DFT results

DFT (PBE) predicts that SnSi₃ in P-4m2 has a length of lattice vector a of 4.061 angstrom and a c lattice constant of 5.791 angstrom.

DFT (r2SCAN) gives Au on the Fe site in BaFe₂Al₉ in P6/mmm (16.7% Au) a length of lattice vector a of 7.977 angstrom, a c lattice constant of 3.983 angstrom, an average distance from the impurity site to the 9 nearest atoms of 2.608 angstrom and a relative change in volume per atom of 2.065 %.

DFT (r2SCAN) gives T2-MgAl₂C₂ a length of lattice vector a of 3.370 angstrom and a c lattice constant of 5.773 angstrom. As measured, MgAl2C2 (P-3m1) has a = 3.377, c = 5.807 Å (single crystal, single-crystal X-ray diffraction).

DFT (PBE) gives PtPdSi in F-43m a length of lattice vector a of 5.730 angstrom.